Calculated properties

Task: estimate the PET-MAD-S 1.6 (machine-learned potential) result for orthorhombic NiNa2O2 (Immm) ([100] axis strained uniaxially by +1%).
Answer: average volume per atom 12.3 Å^3/atom
As measured, unstrained NiNa2O2 (Cmc21) has a volume of 11.84 Å³/atom (diffraction).

Task: estimate the PBEsol result for In2GaSbAs2 (P3m1) (+1.6% uniaxial strain along [0001]).
Answer: average volume per atom 28.7 Å^3/atom